Simulation summary

Q: What does GGA-PBEsol give for FeCo<sub>4</sub>PtNi<sub>6</sub> (space group Immm)?
A: The volume is 10.9 Å³/atom.

Task: estimate the HSE06 result for Hf3WPd4Si4 (space group Pm).
Answer: volume 15.5 Å³/atom

Q: What does PET-OMat-S (machine-learned potential) give for TaCo<sub>5</sub> (space group Cmmm)?
A: The volume is 11.7 Å³/atom.

Q: What does PET-OMat-S (machine-learned potential) give for Ti4Mn16AlGa3 (space group P-43m)?
A: The volume is 12.4 Å³/atom.

Q: What does GGA-PBEsol give for Tl<sub>2</sub>HgGeTe<sub>4</sub> (space group I-42m)?
A: The volume is 30.2 Å³/atom.
Experimentally, it has a volume of 30.85 Å³/atom (175 K, diffraction).

Q: What does GGA-PBEsol give for Ti<sub>2</sub>V<sub>4</sub>Co<sub>5</sub>Ir (space group Imm2)?
A: The volume is 12.4 Å³/atom.

Q: What does PET-OMat-S (machine-learned potential) give for Ti<sub>3</sub>MoWRh (space group I4/mmm)?
A: The volume is 15.6 Å³/atom.

Q: What does MACE-MPA-0 (machine-learned potential) give for CaPtNiGe<sub>2</sub> (space group F222)?
A: The volume is 17.9 Å³/atom.

Q: What does r²SCAN give for MgIn<sub>2</sub> (space group C2/c)?
A: The volume is 23.8 Å³/atom.

Task: estimate the r²SCAN result for La<sub>4</sub>InGa<sub>3</sub>O<sub>12</sub> (space group P-1).
Answer: volume 12.5 Å³/atom

Task: estimate the PET-OMat-S (machine-learned potential) result for Al<sub>5</sub>GaSi<sub>6</sub>P<sub>6</sub> (space group Cm).
Answer: volume 20.8 Å³/atom

Q: What does GGA-PBEsol give for TaMo<sub>2</sub>B<sub>2</sub> (space group P4/mbm)?
A: The volume is 11.6 Å³/atom.